Calculated properties

Co2B3 [P63/mmc]; MS-B86bl; volume per atom: 7.9 Å³/atom
Pd2Nb3 [I4/mmm]; r2SCAN meta-GGA; volume per atom: 16.5 Å³/atom
C8H10ClN3O [P-1]; r²SCAN+D3(BJ); volume per atom: 9.9 Å³/atom [measured: volume = 10.06 Å³/atom (150 K, diffraction)]
dicalcium manganate (Ca2MnO4) [I4/mmm]; r2SCAN meta-GGA (remark: not the ground state); volume per atom: 11.5 Å³/atom
In2Ga3As5 [Imm2], +3% biaxial strain in the (001) plane; WC; volume per atom: 26.1 Å³/atom
Al5NiWTi [P2], [010] axis strained uniaxially by -1.5%; EAM (force field) (remark: doubtful: it relaxed to a cell whose proportions differ from the given one's by over 8%); volume per atom: 16.0 Å³/atom
Ca5Au4Mg [P4/mmm], -1.2% uniaxial strain along [001]; DFT (PBEsol); volume per atom: 24.1 Å³/atom
PdNiPt2O8 [P-1]; rVV10; volume per atom: 11.4 Å³/atom